Q: What does B1WC give for Li2BaGeS3Se (space group Cm)?
A: The computed direct band gap is 3.003 eV.

Q: What does hybrid DFT (HSE06) give for KGaPbS4 (space group I-4)?
A: The computed direct band gap is 2.749 eV and the hole effective mass (harmonic mean over directions) is 1.366 m_e.

Task: estimate the HSE06+D3 result for C$_{6}$N$_{6}$O$_{3}$ (space group #4) (at p = 4 GPa) (remark: doubtful: it relaxed to a cell whose proportions differ from the given one's by over 8%).
Answer: computed direct band gap 3.939 eV

Q: What does GLLB-SC give for AlFeH$_{6}$Na (space group #149) (-1.5% equibiaxial strain in (0001))?
A: The computed direct band gap is 3.022 eV.

Q: What does hybrid DFT (HSE06) give for Al$_{4}$Se$_{8}$Sn (space group #160)?
A: The computed direct band gap is 0.728 eV.

Task: estimate the DD-r2SCANH result for Br$_{4}$HgIn (space group #2).
Answer: computed direct band gap 4.208 eV

Task: estimate the hybrid DFT (HSE06) result for Ge$_{5}$Si$_{2}$Sn (space group #25).
Answer: computed direct band gap 0.914 eV

Q: What does PBE0 give for Nb2CoIrSi2 (space group P-4m2)?
A: The computed direct band gap is 1.988 eV.

Task: estimate the hybrid DFT (HSE06) result for ZnInGeAs3 (space group Cm) (-3% biaxial strain in the (001) plane) (remark: doubtful).
Answer: computed direct band gap 0.404 eV

Task: estimate the GW (G0W0 from PBE) result for BaTe$_{3}$Ti (space group #156).
Answer: computed direct band gap 0.928 eV

Task: estimate the mBJ result for CdGeN$_{2}$ (cadmium germanium nitride) (space group #122).
Answer: computed direct band gap 2.099 eV

Task: estimate the HSE06@PBE result for SiO$_{2}$ (silicon(IV) oxide) (space group #5).
Answer: computed direct band gap 7.488 eV
When SiO2 (P42/mnm) is measured, the optical gap is 8.75 eV (single crystal, 290 K, optical absorption threshold).

Q: What does DD-r2SCANH give for COS (carbonyl sulphide) (space group #160) (at p = 4 GPa)?
A: The computed direct band gap is 7.341 eV.

Task: estimate the HSE06@PBE result for LaO$_{8}$Ta$_{2}$Y (space group #5) (+1% equibiaxial strain in (001)).
Answer: computed direct band gap 6.181 eV

Task: estimate the hybrid DFT (HSE06) result for SnZnSe2 (space group P3m1).
Answer: computed direct band gap 1.045 eV

Task: estimate the r2SCAN+rVV10 result for Al$_{2}$As$_{2}$In$_{3}$Sb$_{3}$ (space group #8) (+2% equibiaxial strain in (001)).
Answer: computed direct band gap 0.441 eV